Within MACE-MPA-0 (machine-learned potential), Al8 As4 N3 Sb1 (space group No. 156) (remark: doubtful: it relaxed to a cell whose proportions differ from the given one's by over 8%) is found to have a lowest ω_opt(Γ) (< 0 if imaginary) of 34.56 cm⁻¹.

Within HSE06, F5 Lu1 Sr1 (space group No. 71) (lattice parameters set to SrScF5 values) is found to have an avg. NN distance r_NN of 2.110 Å and a mean Lu-site bond distance (CN = 6) of 2.084 Å.

Ag1 F4 Li3 Sr4 Te4 (space group No. 121) (-3% strain applied along the [110] axis) was studied in PBEsol, where its average volume per atom equals 21.2 Å3/atom.

SnGeSeTe (space group R3m) (+3% uniaxial strain along [0001]) was studied in rVV10, where its computed band gap equals 0.21 eV.

Within r2SCAN+rVV10, C7 Ge8 Si1 (space group No. 156) (ε_biax = +0.8% in the (0001) plane) is found to have a computed band gap of 0.00 eV.

CaSr2RhO5 (space group Immm) was studied in HSE06, where its computed band gap equals 0.00 eV.

Within HSE06, WC-type ZrTe (+2.4% strain applied along the [11-20] axis) is found to have an average DOS within approximately ±0.2 eV of the Fermi level of 0.094 states/eV per atom.

B1 Cr1 (space group No. 63) (under +3% shear between [001] and [100]) was studied in r2SCAN+rVV10, where its average DOS within approximately ±0.2 eV of the Fermi level equals 0.599 states/eV per atom, its average Fermi velocity equals 3.636 10⁵ m/s, its strain energy per atom equals 6.990 meV atom⁻¹ and its shearing stress equals 9.133 GPa.

Within r2SCAN, Si4 Ti3 V2 (space group No. 14) (ε_biax = -0.75% in the (001) plane) is found to have a unit-cell parameter a of 6.520 Å, a unit cell dimension b of 6.545 Å, a unit cell dimension c of 6.339 Å, a volumetric mass density of 4.649 g cm⁻³, an avg. NN distance r_NN of 2.443 Å and a d_min(V–first shell) of 2.542 Å.

Mo3S4Se2 (space group Cm) (at 4 GPa) was studied in GFN1-xTB (tight binding), where its hole effective mass m_h* harmonically averaged over directions equals 0.888 m_0.

Ba2MnTeO6 (space group P4/mmm) was studied in r2SCAN+rVV10, where its net magnetic moment μ equals 0.40 μ_B/atom.

Within PBEsol, Pt2 Si3 Ti3 V1 (space group No. 156) (remark: doubtful: the average over energy may be far from the value at the Fermi level itself, and can even change the other way) is found to have an average DOS within approximately ±0.2 eV of the Fermi level of 0.714 states/eV per atom.

F6 K1 Sb1 (space group No. 225) (+0.5% strain applied along the [001] axis) was studied in PBEsol, where its volumetric mass density equals 2.453 g cm⁻³, its avg. NN distance r_NN equals 1.995 Å, its d_min(F–first shell) equals 1.906 Å, its longest F bond length in the first coordination shell equals 1.907 Å and its mean transverse strain ε_trans equals -0.036 %. When unstrained F6 K1 Sb1 (cubic, Ia-3) is measured, the density is 3.457 g/cm³.

Hf1 Ir1 Mn1 (space group No. 74) was studied in BLYP (remark: doubtful: it includes the strain energy of another functional's geometry), where its formation energy equals -0.63 eV per atom.

Within DD-PBE0, Li2O (space group Pnma) is found to have a computed band gap of 8.94 eV. When Li2O (Fm-3m) is measured, the band gap is 8.0 eV (single crystal).

Within PBEsol, C4 Nb2 Ta1 W1 (space group No. 160) is found to have a lowest ω_opt(Γ) (< 0 if imaginary) of 75.45 cm⁻¹.

Within PBEsol, L10 PtFe (space group P4/mmm) (+1.6% biaxial strain in the (001) plane) (remark: not the ground state) is found to have a net magnetic moment μ of 0.00 μ_B/atom. As measured, unstrained PtFe (P4/mmm) has a net moment of 1.7 μB/atom.

Within vdW-DF3-opt2, Ag3Sn5 (space group Pmmm) (remark: doubtful: it includes the strain energy of another functional's geometry) is found to have a formation energy of 0.06 eV per atom.

Within SCAN, C3 Nb2 W2 (space group No. 12) is found to have an average DOS within approximately ±0.2 eV of the Fermi level of 0.395 states/eV per atom.

Within r2SCAN, Cu1 Pd1 Rh6 (space group No. 12) is found to have a volumetric mass density of 11.99 g cm⁻³, an avg. NN distance r_NN of 2.644 Å, a unit-cell parameter a of 8.476 Å, a unit cell dimension b of 3.794 Å, a unit cell dimension c of 7.577 Å and a β (conventional cell) of 116.5 °.

Ni6AlTe2 (space group I4mm) (-1.5% uniaxial strain along [001]) was studied in MS-PBEl, where its average DOS within approximately ±0.2 eV of the Fermi level equals 0.618 states/eV per atom.

Rh5Al3 (space group Cmmm) was studied in PET-MAD-S 1.6 (machine-learned potential), where its lowest ω_opt(Γ) (< 0 if imaginary) equals 28.03 cm⁻¹.

Within PBEsol+D3, ordered GaSb0.5As0.5 (space group No. 46) (remark: doubtful: it includes the strain energy of another functional's geometry) is found to have a relative energy E_rel (reference: Cmmm ordering) of 13.70 meV atom⁻¹.

Cu1 Li1 P2 Sr2 (space group No. 25) was studied in HISS+SOC, where its computed band gap equals 0.80 eV.